Calculations on the (110) surface of HfGeTe4 [Cmc21] (3.8 Å film) with HSE06@PBE yield a calculated energy band gap of 2.0 eV. As measured, bulk HfGeTe4 (Cmc21) has a band gap of 0.6 eV (UV-vis-NIR absorption).
Calculations on Cd3ZnSe4 (cadmium zinc selenide) [Amm2, #38] with HSE06@PBE yield a calculated energy band gap of 1.4 eV.